First-principles data

| Formula | Space group | Method | Remark | Total magnetic moment per atom [Bohr magnetons per atom] | experimental value |
|---|---|---|---|---|---|
| Cd3(AsO4)2 | C2/m | r²SCAN | - | 0.00 | - |
| Ni1 S6 V3 | P-1, #2 | r²SCAN | - | 0.30 | - |
| VCl2 | Pnnm | r2SCAN+rVV10 | - | 0.00 | - |
| H2 Na1 O4 Sb1 | P2_1/c, #14 | r2SCAN+rVV10 | - | 0.00 | - |
| Rb2CaNiF6 | P4/mmm | r2SCAN+U | - | 0.00 | - |
| Cs2ThUO6 | Fm-3m | r²SCAN | - | 0.00 | - |
| Nd1 Re2 Si2 | I4/mmm, #139 | r²SCAN | 4f moments left out | 0.00 | - |
| Cs2 I6 K1 Y1 | Fm-3m, #225 | r²SCAN | - | 0.00 | - |
| beta-Pb3(PO4)2 | R-3m | r2SCAN+rVV10 | - | 0.00 | - |
| Ni1 Pt2 Zn1 | I4/mmm, #139 | r²SCAN | - | 0.34 | - |
| Co1 F4 Fe2 O2 | P4_2/mnm, #136 | r2SCAN+U | - | 0.00 | - |
| Ca3 P4 Sr3 | P3m1, #156 | LAK | - | 0.00 | - |
| L21 Ni2MnSb | - | GGA-PBE | - | 1.00 | saturation moment per atom = 0.88 μB (L2_1) |
| digadolinium carbide | R-3m, #166 | r²SCAN | - | 5.17 | saturation moment per atom = 5.2 μB (anti-CdCl2-type layered rhombohedral, single crystal, 2 K, vibrating sample magnetometry) |
| Ba2 Ge1 | Pnma, #62 | GGA-PBE | - | 0.00 | - |
| Zn2NI | Pnma | GGA-PBE | - | 0.00 | - |
| Au1 Cl3 Cs1 | C2/m, #12 | r2SCAN+rVV10 | - | 0.00 | - |
| Al1 Cl1 Se1 | Pmn2_1, #31 | r2SCAN+rVV10 | - | 0.00 | - |
| Fe5 Si4 Ti1 | I4/mmm, #139 | r²SCAN | - | 0.00 | - |
| Fe10 H9 Si10 Zr10 | P-4, #81 | r²SCAN | - | 0.00 | - |
| zinc-blende gallium antimonide | - | HSEsol | - | 0.00 | - |
| Al7 Pd2 Re11 | P4/mmm, #123 | GGA-PBE | - | 0.00 | - |
| Ag1 Cr1 F7 Fe1 | Cmc2_1, #36 | r2SCAN+rVV10 | - | 0.00 | - |
| Fe1 O5 P1 V1 | P-1, #2 | r2SCAN+U | - | 0.00 | - |